Computed values

We ran r²SCAN on Zr4BN2 [Cmmm] and found that its volume is 14.6 Å3/atom.
We ran PBEsol on Cu3Nb2O8 [#2] and found that its formation energy from the elements is -1.67 eV per atom.
When W2MnB2(100) surface [#127] is calculated with r²SCAN, the WF is 4.33 eV.
When TiGeO3(0001) surface [#148] is calculated with r2SCAN+rVV10, the electron affinity at the semilocal level is 4.12 eV and the VBM depth below vacuum (semi-local functional) is 5.43 eV.
When Pt2Ga2Al [#164] (temperature: 1600) is calculated with PET-MAD, by classical dynamics at 300 K, the linear thermal expansion coefficient at 300 K from molecular dynamics with a universal interatomic potential is 12.6 10⁻⁶/K.
When Y2Pt3Cu [#194] is calculated with r²SCAN, the volume is 18.1 Å3/atom.
When NbP(10-11) surface [#187] is calculated with r2SCAN+rVV10, the surface energy is 2.46 J/m2.
When AlGePo [#166] is calculated with r²SCAN, the density is 5.59 g/cm^3, the decomposition energy (negative if stable) is -17 meV per atom and the cohesive energy is 3.41 eV per atom.
Experimentally, Tc (P63/mmc) has a volume of 14.30 Å³/atom (diffraction). We ran r²SCAN on hcp Tc and found that its volume is 14.2 Å3/atom.
When Na3TcN3 [P21/c] is calculated with an optimally tuned hybrid (PBE-based, with a spin-orbit correction), the calculated Eg^dir − Eg (optimally tuned hybrid) is 0.18 eV.
We ran r²SCAN on CoB(010) surface [#63] (non-spin-polarized) and found that its WF is 5.12 eV.
We ran G0W0 with spin-orbit coupling on TlNbO4 [#13] and found that its calculated energy gap is 3.55 eV.
When RbNa2Au3Bi2 [#166] is calculated with r2SCAN+rVV10, the volume is 27.4 Å3/atom.
When AgAlGeSe4 [#82] is calculated with r2SCAN+rVV10, the volume is 24.9 Å3/atom.
Experiment gives ZrO2 (monoclinic, P21/c) a smallest direct gap of 5.3 eV (electron energy loss spectroscopy). When ZrO2 [#29] is calculated with HSE06, the calculated smallest valence-to-conduction band separation at the same k-point is 5.64 eV.
When an interstitial Al atom (Al_i) in MgCd3Te4 [#38] is calculated with r2SCAN+rVV10, the partial atomic volume of a single added Al atom is 35.9 Å^3 and the Δμ_tot of the cell upon incorporation of a single Al atom is 0.00 Bohr magnetons.
When ScInS2 [P63/mmc] is calculated with r²SCAN, the bulk modulus is 52 GPa.
We ran HSE06 with spin-orbit coupling where it matters, at 300 K on Tb2Se3 [#62] (remark: without spin-orbit coupling) and found that its density of states effective mass of holes calculated with the HSE06 hybrid functional is 0.66 m0.
When La5Ni2Al3 [#63] is calculated with r²SCAN, the volume is 25.6 Å3/atom.
When Sc2Zr3Ge4(011) surface [#62] is calculated with r²SCAN, the WF is 4.04 eV.
When InAlN2 [P3m1] is calculated with r2SCAN+rVV10, the shear modulus is 80 GPa and the Young's modulus is 209 GPa.
Measurements on AgAlSe2 (I-42d) find a volume of 23.83 Å³/atom (diffraction). When chalcopyrite AgAlSe2 is calculated with r²SCAN, the volume is 24.6 Å3/atom.
We ran r²SCAN on Co3Pt2Ga8 [#65] and found that its total magnetic moment per atom is 0.00 μ_B/atom.
When the (20-21) surface of Ru3Os [P63/mmc] is calculated with r²SCAN, the WF is 5.03 eV.